Computed values

cubic dimagnesium silicide; r²SCAN; heat of formation: -0.2 eV/atom [lab value: formation enthalpy -67 kJ/mol, or -0.23 eV/atom]
YFeH4 in Cmcm; r2SCAN+rVV10; average volume per atom: 8 Å³/atom